Simulation summary

| formula | symmetry | system | method | remark | result | experiment |
|---|---|---|---|---|---|---|
| N5Nb2Ta2Ti | R3m, No. 160 | at 4 GPa | DFT-PBE | - | calculated bandgap energy 0.00 eV | - |
| GePb2Se3 | P-3m1, No. 164 | - | DFT-PBEsol | without LO-TO splitting | highest optical phonon frequency at Γ 165 cm-1 | - |
| C4Nb3Ta | C2/m, No. 12 | - | DFT-PBEsol | - | mean bond length between the C site and its 6 nearest neighbours 2.224 Å | - |
| AlBi2O6Sc | P-6m2, No. 187 | - | DFT-PBEsol | doubtful: it includes the strain energy of another functional's geometry | E_form -2.14 eV per atom | - |
| CoFe2Rh | Cmmm, No. 65 | +1.5% biaxial strain in the (100) plane | DFT-PBEsol | - | maximum first-shell Rh–neighbour separation r_max 2.910 Å; lattice strain Δd/d_0 of the (100) planes -1.767 % | - |
| wurtzite SZn | - | -3% uniaxial strain along [11-20] | DFT-PBEsol | - | a-axis length 3.790 Å; lattice constant c 6.245 Å; density 4.258 g/cm3; mean NN distance 2.307 Å; shortest S–neighbor distance in the first coordination shell 2.307 Å; maximum first-shell S–neighbour separation r_max 2.318 Å | unstrained SZn (wurtzite 2H, P63mc): density = 4.09 g/cm³ (X-ray density); unstrained SZn (wurtzite, P63mc): a = 3.81, c = 6.26 Å |
| orthorhombic perovskite O3RuSr | - | +1.2% biaxial strain in the (100) plane | DFT-PBEsol | - | near-Fermi-level density of states (DOS, window half-width ≈ 0.4 eV) 0.839 states/eV per atom; energy relative to the unstrained structure 2.351 meV atom⁻¹; ⟨σ_∥⟩ (tension positive) 2.962 GPa | - |
| AlGaSb2 | Cm, No. 8 | - | DFT-r2SCAN | - | electron effective mass m* 0.10 mₑ | - |
| NbPt2Si3 | Pmc21, No. 26 | - | optB88-vdW | - | near-Fermi-level density of states (DOS, window half-width ≈ 0.4 eV) 0.314 states/eV per atom | - |
| CsCl-type GaIr | Pm-3m, No. 221 | - | SevenNet-0 (machine-learned potential) | - | mean atomic volume 14.4 Å³/atom | volume = 13.55 Å³/atom (diffraction) |
| GeO6Si2 | C2, No. 5 | +1% uniaxial strain along [010] | DFT-PBE | - | mean atomic volume 13.8 Å³/atom | - |
| MnCu5 | P2/m | +2.25% uniaxial strain along [001], other dimensions held | DFT-PBE | - | mean NN distance 2.588 Å; shortest Cu–neighbor distance in the first coordination shell 2.587 Å; maximum first-shell Cu–neighbour separation r_max 2.657 Å | - |
| LiCaAlF6 | P-31c | +1.5% biaxial strain in the (0001) plane, other dimensions held | DFT-PBEsol | doubtful | direction-averaged hole mass m_h (harmonic mean) 8.059 mₑ | - |
| SbSe2Te2V | P2/m, No. 10 | - | DFT-PBEsol | - | calculated bandgap energy 0.00 eV | - |
| AlAsGaIn2Sb3 | Cm, No. 8 | - | r²SCAN+D3(BJ)-ATM | - | mean atomic volume 30.0 Å³/atom | - |
| Nb2S8TiW | Cm, No. 8 | - | DFT-PBEsol | - | E_form -0.85 eV per atom | - |